Simulation summary

Ge2SiC (P-4m2), +2% biaxial strain in the (100) plane | r2SCAN meta-GGA | lattice constant c 5.251 Å | density 4.551 g/cm³ | mean distance to the nearest neighbour 2.165 Å | shortest distance from Ge to its first shell of neighbours 2.096 Å | longest distance from Ge to its first shell of neighbours 2.352 Å | strain normal to the (100) plane -0.893 %
ScAl4GaN6 (No. 156) | PET-OMAD-S (machine-learned potential) (remark: without LO-TO splitting) | highest zone-center phonon 810 cm-1
Co2CO (No. 187) | SevenNet-0 (machine-learned potential) | lowest optical phonon at the zone centre (negative if imaginary) -324.4 cm⁻¹
Na3As (No. 225), uniaxial [110] strain of -1.5%, laterally clamped | optB88-vdW | energy relative to the unstrained cell 0.828 meV/atom | uniaxial stress, positive in tension -0.859 GPa
InAl3N4 (No. 6), +3% (001) biaxial strain | DFT (PBE) (remark: doubtful) | energy relative to the unstrained cell 21.43 meV/atom
PbTi2SiO8 (No. 156), at a pressure of 2 GPa | r2SCAN meta-GGA | volume 23.7 Å³/atom
Rb3TiF7 (No. 127), uniaxially strained by -0.5% along [100] | PET-OMAD-S (machine-learned potential) | energy relative to the unstrained cell 0.023 meV/atom | uniaxial stress, positive in tension -0.083 GPa
GaAlO3 (No. 155) | LAK | calculated band gap 5.17 eV [experiment: GaAlO3 (alloy, R-3c): band gap = 6.45 eV (film, XPS energy-loss onset)]
Tl2TeCl6 (Fm-3m), at 1 GPa | HSEsol | calculated smallest direct gap 3.242 eV
CsKFe4As4 (Cmmm), -2.25% uniaxial strain along [100], other dimensions held | DFT (PBEsol) | magnetic moment 0.31 μB/atom
BiScSTe2 (No. 160) | DFT-LDA | bulk modulus 49 GPa
LiSrGaP2 (I-4m2) | HSE06@PBE | calculated smallest direct gap 1.554 eV
Na3LiFe4S8 (No. 1) | DFT (PBEsol) | magnetic moment 0.00 μB/atom
MoN (P63/mmc), -2% biaxial strain in the (0001) plane | rSCAN (remark: doubtful: it includes the strain energy of another functional's geometry) | energy relative to the unstrained cell 31.25 meV/atom
Na2SeO4 (No. 70) | SevenNet-l3i5 (machine-learned potential) | formation energy -1.36 eV/atom [experiment: formation enthalpy = -1080 kJ/mol (orthorhombic, 298 K)]
MgBe2As2 (P-3m1) | DFT-LDA | bulk modulus 85 GPa
Sc4YN5 (No. 12) | DFT (PBEsol) | density 4.756 g/cm³ | mean distance to the nearest neighbour 2.221 Å | lattice constant a 10.68 Å | lattice constant b 3.220 Å | lattice constant c 7.901 Å | β of the conventional cell 119.5 °
CdZn3O4 (No. 8) | DFT (PBEsol) (remark: doubtful: it includes the strain energy of another functional's geometry) | formation energy -1.31 eV/atom
GeCSi6 (No. 8) | BLYP | density of states within about 0.2 eV of the Fermi level 0.027 states/eV per atom
SnGeSi12 (No. 160), +1.5% (0001) biaxial strain, out-of-plane dimension fixed | GFN1-xTB (tight binding) | energy relative to the unstrained cell 5.587 meV/atom | mean in-plane stress, positive in tension 2.538 GPa
In4NP2Sb (No. 115) | DFT (PBE) | volume 25.5 Å³/atom
Ti2CrN3 (Immm), -1.6% biaxial strain in the (001) plane | SevenNet-0 (machine-learned potential) | energy relative to the unstrained cell 4.885 meV/atom | mean in-plane stress, positive in tension -5.290 GPa
Ta2NbN3 (No. 174) | DFT (PBEsol) | density 12.22 g/cm³ | mean distance to the nearest neighbour 2.074 Å | lattice constant a 5.187 Å | lattice constant c 2.896 Å | mean distance from the Nb site to its 6 nearest neighbours 2.165 Å
Fe4Ni (Fmmm), +1% biaxial strain in the (001) plane | DFT (PBEsol) | longest distance from Fe to its first shell of neighbours 2.437 Å | strain normal to the (001) plane -0.781 %